Calculated properties

formula; space group; system; theory; result; observed
rhombohedral AlInZn3O6; R3m; -; PBEsol; "cell parameter a 3.250 angstrom; lattice parameter c 41.29 angstrom; calculated density 5.726 g/cm3; average nearest-neighbor distance ⟨d_NN⟩ 1.950 angstrom; minimum first-shell coordination distance d_min of Zn 1.951 angstrom; distance from zinc to the furthest atom in its first coordination sphere 1.983 angstrom"; -
Ba2TiSnO6; Pmm2; +1.2% biaxial strain in the (100) plane; PBE; "cell parameter a 4.079 angstrom; cell parameter along the b axis 8.263 angstrom; lattice parameter c 4.245 angstrom; calculated density 6.234 g/cm3; average nearest-neighbor distance ⟨d_NN⟩ 2.160 angstrom; minimum first-shell coordination distance d_min of Ba 2.865 angstrom"; -
PdAu3Sn; P3m1; -0.75% biaxial strain in the (0001) plane; r2SCAN; "cell parameter a 4.449 angstrom; lattice parameter c 5.706 angstrom; calculated density 13.86 g/cm3; average nearest-neighbor distance ⟨d_NN⟩ 2.734 angstrom; minimum first-shell coordination distance d_min of Sn 2.771 angstrom; distance from tin to the furthest atom in its first coordination sphere 3.272 angstrom"; -
trigonal Co6MgSi4Ge2; P3m1; -2% biaxial strain in the (0001) plane; PBEsol; "cell parameter a 4.798 angstrom; lattice parameter c 7.532 angstrom; calculated density 7.027 g/cm3; average nearest-neighbor distance ⟨d_NN⟩ 2.352 angstrom; minimum first-shell coordination distance d_min of Ge 2.363 angstrom; distance from germanium to the furthest atom in its first coordination sphere 2.558 angstrom"; -
La4HfTi3O14; R-3m; -2.4% biaxial strain in the (0001) plane; PBE; "cell parameter a 7.291 angstrom; lattice parameter c 18.69 angstrom; calculated density 6.378 g/cm3; average nearest-neighbor distance ⟨d_NN⟩ 2.071 angstrom; minimum first-shell coordination distance d_min of O 1.963 angstrom; distance from oxygen to the furthest atom in its first coordination sphere 2.280 angstrom"; -
Ru3Ir5; Amm2; -; r2SCAN; "cell parameter a 4.347 angstrom; cell parameter along the b axis 5.457 angstrom; lattice parameter c 9.460 angstrom; calculated density 18.71 g/cm3; average nearest-neighbor distance ⟨d_NN⟩ 2.682 angstrom; minimum first-shell coordination distance d_min of Ir 2.682 angstrom"; -
orthorhombic Sn2S3Se; Pmc21; -1% uniaxial strain along [010]; PBE+D3(BJ); "cell parameter a 3.719 angstrom; cell parameter along the b axis 6.352 angstrom; lattice parameter c 11.85 angstrom; calculated density 4.894 g/cm3; average nearest-neighbor distance ⟨d_NN⟩ 2.595 angstrom; minimum first-shell coordination distance d_min of S 2.568 angstrom"; -
NaMnRuO4; P4322; -; PBE+U; "cell parameter a 6.314 angstrom; lattice parameter c 8.598 angstrom"; -
C15 Zn2Mg; Fd-3m; -; r2SCAN; "cell parameter a 7.272 angstrom; calculated density 5.357 g/cm3; average nearest-neighbor distance ⟨d_NN⟩ 2.719 angstrom; minimum first-shell coordination distance d_min of Zn 2.571 angstrom; distance from zinc to the furthest atom in its first coordination sphere 2.571 angstrom"; Zn2Mg (η', distorted Ni2In (B8_2) type, P21/m): density 4.34 g/cm³ (density from lattice constants, precipitate in Al-Zn-Mg alloy, electron diffraction)
monoclinic Mo4Se5Te3; Pm; -1.5% biaxial strain in the (001) plane; PBE+D3(BJ); "cell parameter a 5.721 angstrom; cell parameter along the b axis 3.310 angstrom; lattice parameter c 13.32 angstrom; calculated density 7.646 g/cm3; average nearest-neighbor distance ⟨d_NN⟩ 2.566 angstrom; minimum first-shell coordination distance d_min of Mo 2.517 angstrom"; -
Sc6Ni7Al16; Fm-3m; -; PBE; cell parameter a 12.10 angstrom; -
rhombohedral WZnO3; R-3c; -; PBEsol; "cell parameter a 5.417 angstrom; lattice parameter c 12.40 angstrom; calculated density 9.399 g/cm3; average nearest-neighbor distance ⟨d_NN⟩ 1.999 angstrom; minimum first-shell coordination distance d_min of Zn 1.998 angstrom; distance from zinc to the furthest atom in its first coordination sphere 1.998 angstrom"; -
monoclinic Ga3InO6; Cm; -1.6% biaxial strain in the (100) plane; PBEsol; "cell parameter a 11.38 angstrom; cell parameter along the b axis 3.125 angstrom; lattice parameter c 6.643 angstrom; calculated density 6.177 g/cm3; average nearest-neighbor distance ⟨d_NN⟩ 1.891 angstrom; minimum first-shell coordination distance d_min of Ga 1.793 angstrom"; -
monoclinic Sn2WNbS8; Cm; +1% uniaxial strain along [100]; PBE+D3(BJ); "cell parameter a 12.37 angstrom; cell parameter along the b axis 6.828 angstrom; lattice parameter c 6.238 angstrom; calculated density 5.186 g/cm3; average nearest-neighbor distance ⟨d_NN⟩ 2.444 angstrom; minimum first-shell coordination distance d_min of W 2.360 angstrom"; -
tetragonal Gd2MgGe2; P4/mbm; -; PBEsol; "cell parameter a 7.254 angstrom; lattice parameter c 4.224 angstrom; calculated density 7.234 g/cm3; average nearest-neighbor distance ⟨d_NN⟩ 2.760 angstrom; minimum first-shell coordination distance d_min of Gd 2.946 angstrom; distance from gadolinium to the furthest atom in its first coordination sphere 3.778 angstrom"; a = 7.291, c = 4.283 Å (diffraction)
orthorhombic MgCaSi; Pnma; +2.4% uniaxial strain along [001]; PBE; "cell parameter a 7.446 angstrom; cell parameter along the b axis 4.408 angstrom; lattice parameter c 8.494 angstrom; calculated density 2.203 g/cm3; average nearest-neighbor distance ⟨d_NN⟩ 2.879 angstrom; minimum first-shell coordination distance d_min of Si 2.756 angstrom"; MgCaSi (Pnma): a = 7.441, b = 4.41, c = 8.292 Å (100 K, diffraction, on the paper's own axes)
tetragonal Sn2LaKO6; P4/mmm; -1% uniaxial strain along [001]; PBEsol; "cell parameter a 4.060 angstrom; lattice parameter c 8.103 angstrom; calculated density 6.358 g/cm3; average nearest-neighbor distance ⟨d_NN⟩ 2.181 angstrom; minimum first-shell coordination distance d_min of Sn 1.997 angstrom; distance from tin to the furthest atom in its first coordination sphere 2.054 angstrom"; -
trigonal ZnMgO2; P3m1; +3% biaxial strain in the (0001) plane; PBE; "cell parameter a 3.399 angstrom; lattice parameter c 5.018 angstrom; calculated density 4.025 g/cm3; average nearest-neighbor distance ⟨d_NN⟩ 2.018 angstrom; minimum first-shell coordination distance d_min of Mg 2.015 angstrom; distance from magnesium to the furthest atom in its first coordination sphere 2.020 angstrom"; -
Nd2Co4Ni3C3; P6/mmm; -; PBE; "cell parameter a 5.119 angstrom; lattice parameter c 12.51 angstrom"; -
Hf3Co4Ni2Si6; F222; -; PBEsol; "cell parameter a 5.231 angstrom; cell parameter along the b axis 9.619 angstrom; lattice parameter c 15.67 angstrom; calculated density 8.906 g/cm3; average nearest-neighbor distance ⟨d_NN⟩ 2.352 angstrom; minimum first-shell coordination distance d_min of Si 2.222 angstrom"; -
In5Sb4As; R3m; +1.5% uniaxial strain along [0001]; PBEsol; "cell parameter a 4.537 angstrom; lattice parameter c 56.57 angstrom; calculated density 5.611 g/cm3; average nearest-neighbor distance ⟨d_NN⟩ 2.771 angstrom; minimum first-shell coordination distance d_min of As 2.659 angstrom; distance from arsenic to the furthest atom in its first coordination sphere 2.733 angstrom"; -
orthorhombic In3PAsSb; Imm2; -; PBEsol; "cell parameter a 4.363 angstrom; cell parameter along the b axis 4.364 angstrom; lattice parameter c 18.45 angstrom; calculated density 5.409 g/cm3; average nearest-neighbor distance ⟨d_NN⟩ 2.640 angstrom"; -
trigonal SnSi5Ge6; P3m1; -1.5% biaxial strain in the (0001) plane; r2SCAN; "cell parameter a 3.912 angstrom; lattice parameter c 19.88 angstrom; calculated density 4.380 g/cm3; average nearest-neighbor distance ⟨d_NN⟩ 2.405 angstrom; minimum first-shell coordination distance d_min of Sn 2.525 angstrom; distance from tin to the furthest atom in its first coordination sphere 2.633 angstrom"; -
Pt2SnSi; Pmn21; -; r2SCAN; "cell parameter a 3.601 angstrom; cell parameter along the b axis 6.288 angstrom; lattice parameter c 6.111 angstrom; calculated density 12.89 g/cm3; average nearest-neighbor distance ⟨d_NN⟩ 2.538 angstrom; minimum first-shell coordination distance d_min of Pt 2.453 angstrom"; -